Computed values

compound	symmetry	system	theory	remark	result	experiment
monoclinic ordered CdSe0.75Te0.25	Cm	-1.2% biaxial strain in the (100) plane	MACE-MPA-0 (machine-learned potential)	-	energy relative to the unstrained cell 2.038 meV/atom; mean in-plane stress, positive in tension -0.863 GPa	-
hexagonal ordered Zr0.75Ti0.25Sb	P-6m2	P-6m2 order with 0% unlike pairs	MACE-MPA-0 (machine-learned potential)	-	energy of formation -0.60 eV/atom	-
orthorhombic CaMg2NiSe4	Fmmm	-	MACE-MPA-0 (machine-learned potential)	-	energy of formation -1.05 eV/atom	-
trigonal CaHfN2O8	P-3	-	DFT (r2SCAN)	doubtful	hole mass (harmonic mean over directions) 1.771 m_e	-
tetragonal SrYFe2O5	P4/mmm	-	DFT (LDA)	-	density of states within about 0.2 eV of the Fermi level 0.493 states/eV per atom; spin polarisation near the Fermi level -32.49 %; largest spin moment on one atom 2.846 μB	-
orthorhombic Ag2GeS2Te	Imm2	+4.5% shear strain between [001] and [100]	DFT (r2SCAN)	-	energy relative to the unstrained cell 2.711 meV/atom; shear stress 0.765 GPa	-
Ir7In	Fm-3m	-	DFT-PBEsol	-	lowest optical phonon at the zone centre (negative if imaginary) 83.45 cm⁻¹	-
CuCd2InSe4	Cm	-	hybrid DFT (HSE06)	-	theoretical smallest direct gap 0.685 eV	CuCd2InSe4 (alloy, F-43m): band gap 1.05 eV
monoclinic Ag2Sn5	C2/m	on the lattice of Ag2In5	DFT (LDA)	doubtful	density of states within about 0.2 eV of the Fermi level 0.418 states/eV per atom	-
Pt3Fe3Cu2	Cmmm	-	TM	-	net moment 1.28 μB/atom	-
tetragonal CoNi2Si2	I4/mmm	on the lattice of WNi2Si2	DFT (LDA)	-	density of states within about 0.2 eV of the Fermi level 0.783 states/eV per atom; spin polarisation near the Fermi level -5.93 %; largest spin moment on one atom 0.662 μB	-
tetragonal CClN	P4/nmm	-	rVV10	-	volume 19.9 Å³/atom	CClN (Pmmn): volume 21.63 Å³/atom (diffraction)
tetragonal Ti4FePd3	P4/mmm	-	DFT (r2SCAN)	-	density of states within about 0.2 eV of the Fermi level 0.948 states/eV per atom	-
tetragonal Ti4NiAg	P4/mmm	+1% biaxial strain in the (110) plane	DFT-PBEsol	-	volume 15.5 Å³/atom	-
monoclinic BaSrCaLaTe4	P2/m	-	hybrid DFT (HSE06)	-	energy of formation -1.87 eV/atom	-
tetragonal MnIr2Al3	P4/mmm	-3.6% biaxial strain in the (110) plane	DFT-PBEsol	-	lattice constant a 2.933 Å; lattice constant c 8.647 Å; density 11.63 g/cm³; mean distance to the nearest neighbour 2.457 Å; shortest distance from Al to its first shell of neighbours 2.422 Å; longest distance from Al to its first shell of neighbours 2.972 Å	-